r²SCAN run on CoPtAgCu (Pmm2) finished: volume = 14.1 Å³/atom
r²SCAN run on TiCo₄Ge₃ (I4/mmm) finished: formation energy = -0.20 eV/atom
r²SCAN run on indium oxide (In₂O₃) (Cmc2₁), +3% biaxial strain in the (001) plane finished: volume = 20.0 Å³/atom [experimental value: unstrained In2O3 (R-3c): volume 12.61 Å³/atom (diffraction)]
SevenNet-0 (machine-learned potential) run on TiAlO₃ (Pnma), +3% uniaxial strain along [010] finished: energy relative to the unstrained cell = 3.242 meV/atom, uniaxial stress, positive in tension = 3.600 GPa